Calculated properties

Experimentally, bulk TaSnS2 (P63/mmc) has a band gap of 0 eV (a metal, no gap). Calculations on a (11$\bar{2}$0) slab of TaSnS$_{2}$ in P6$_{3}$/mmc, #194 (6.6 Å film) with DFT (PBEsol) yield a computed bandgap of 0.00 eV. Calculations on a (11$\bar{2}$0) slab of Ca$_{2}$SbCl in P3m1, #156 (6.9 Å film) with DFT (PBE) yield a computed bandgap of 1.01 eV. As measured, NiBr2 (R-3m) has a band gap of 3.4 eV (film, 1 layer, 6 K, constant-current STS). With DFT (LDA), we obtain for a 2D sheet of NiBr$_{2}$ (nickelous bromide) in R$\bar{3}$m, #166 (2 layers) a computed bandgap of 0.50 eV. With DFT (PBE), we obtain for Hf$_{2}$CN in Pmmn, #59 a computed bandgap of 0.00 eV. With PBE0@PBE, we obtain for a sheet of GeH in P-3m1 (3 layers) a computed bandgap of 2.55 eV. Calculations on the (11-20) surface of NbMo2CN2 in P3m1 (8.8 Å film) with DFT (PBE) yield a computed bandgap of 0.00 eV. Experiment gives bulk AlCu (body-centered orthorhombic) a band gap of 0 eV (metallic, no gap). With AM05, we obtain for a (10$\bar{1}$0) slab of AlCu in R$\bar{3}$m, #166 (5.6 Å film) a computed bandgap of 0.00 eV. Calculations on a (11$\bar{2}$0) slab of In$_{2}$AlSb$_{2}$As in P3m1, #156 (8.9 Å film) with DFT (PBE) yield a computed bandgap of 0.91 eV. With HSE06@PBE, we obtain for Sb$_{8}$S$_{6}$Te$_{5}$Se in Pm, #6 a computed bandgap of 0.82 eV. With DFT (r2SCAN), we obtain for CdZnGeS$_{4}$ in Imma, #74 a computed bandgap of 0.36 eV. With hybrid DFT (HSE06), we obtain for a (010) slab of GeSc$_{2}$SeTe$_{3}$ in Imm2, #44 (8.8 Å film) a computed bandgap of 1.23 eV. Calculations on FeCo$_{2}$Ni$_{3}$ in C2/m, #12 with DFT (PBEsol) yield a computed bandgap of 0.00 eV. With RPBE+D3, we obtain for a (11$\bar{2}$0) slab of Li$_{4}$Mg$_{2}$AuGa in R3m, #160 (6.9 Å film) a computed bandgap of 0.00 eV. Calculations on ZrBrCl in P4/nmm, #129 with DFT (PBE) yield a computed bandgap of 0.00 eV. Calculations on a (111)-oriented slab of Zr (zirconium) (about 10 Å thick, with Hf for the outermost Zr) with RPBE yield a computed bandgap of 0.00 eV. In the lab, bulk Al2O3 (θ, C2/m) shows a band gap of 7.4 eV. With DFT (PBE), we obtain for a (100) slab of theta-aluminum(III) oxide (11.6 Å film) a computed bandgap of 4.31 eV. Calculations on a 2D sheet of GeSb$_{2}$Se$_{4}$ in R3m, #160 (1 layer) with DFT (PBE) (remark: doubtful: the gap is so narrow that the bands may be crossed or inverted) yield a computed bandgap of 0.08 eV. With hybrid DFT (HSE06), we obtain for the (11-20) surface of Cr2SbTe in P-6m2 (4.0 Å film) a computed bandgap of 0.00 eV. Experimentally, AlIn3P4 (alloy, P63mc) has a band gap of 2.05 eV (nanostructure, 300 K, cathodoluminescence). With HSE06@PBE, we obtain for AlIn$_{3}$P$_{4}$ in P$\bar{4}$3m, #215 a computed bandgap of 1.98 eV. With r2SCAN+D3(BJ), we obtain for the (010) surface of Cd4SeTe3 in Cm (6.9 Å film) a computed bandgap of 2.05 eV. As measured, bulk TiN (rock-salt (B1), Fm-3m) has a band gap of 0 eV (a metal, no gap). Calculations on a (001) slab of osbornite (titanium(III) nitride) (12.6 Å film) with PW91 yield a computed bandgap of 0.00 eV. Calculations on a (010) slab of TaNbO$_{5}$ in P2$_{1}$/m, #11 (3.8 Å film) with DFT (PBE) yield a computed bandgap of 2.65 eV. With HSE06@PBE, we obtain for the (11-20) surface of YAlO3 in R-3c (10.6 Å film) a computed bandgap of 5.64 eV. Calculations on a 2D sheet of Ge$_{2}$PbC$_{3}$ in P3m1, #156 (1 layer) with DFT (LDA) yield a computed bandgap of 0.00 eV. In the lab, LiGaS2 (orthorhombic Pna21) shows a band gap of 4.15 eV (single crystal, optical absorption). With DFT (LDA), we obtain for LiGaS$_{2}$ (lithium gallium disulfide) in P3m1, #156 a computed bandgap of 0.46 eV. Calculations on BaSeS in Cc with DFT (PBEsol) yield a computed bandgap of 0.99 eV. Measurements on BN (hexagonal, P63/mmc) find a band gap of 5.9 eV (monolayer, 298 K, approximate value). With HSE06@PBE, we obtain for a 2D sheet of BN (boron nitride) in Fmm2, #42 (4 layers) a computed bandgap of 4.93 eV. Calculations on a sheet of ZrMo2O8 in P-3m1 (2 layers) with HSE06@PBE yield a computed bandgap of 5.04 eV. With PBE0@PBE, we obtain for MgZnGe2O6 in R3 a computed bandgap of 5.64 eV. Calculations on a (001)-oriented slab of SrS (strontium monosulfide) (about 12 Å thick) with DFT (PBEsol) yield a computed bandgap of 2.54 eV. With PBE+rVV10L, we obtain for a 2D sheet of W$_{2}$MoTe$_{2}$SSe$_{3}$ a computed bandgap of 1.49 eV. When bulk Y2BiO2 (I4/mmm) is measured, the band gap is 0 eV (a metal, no gap). Calculations on a (101) slab of Y$_{2}$BiO$_{2}$ in I4/mmm, #139 (3.7 Å film) with DFT (r2SCAN) yield a computed bandgap of 0.00 eV.